## alpha-quartz silicon(IV) oxide, -1.5% uniaxial strain parallel to [1-100]
WC results
calculated direct band gap: 6.094 eV
observed: unstrained SiO2 (P42/mnm): optical gap 8.75 eV (single crystal, 290 K, optical absorption threshold)

## tetragonal dibarium germanate (I4/mmm)
HSE06@PBE results
calculated direct band gap: 4.012 eV

## TlGaSSe, ultrathin sheet
HSEsol results
calculated direct band gap: 1.236 eV

## PbZnSSe (P3m1), +1.5% uniaxial strain along [1-100]
PBE0@PBE results
remark: doubtful: the step to a band edge, which was taken from another method's bands, may not hold here
calculated direct band gap: 0.980 eV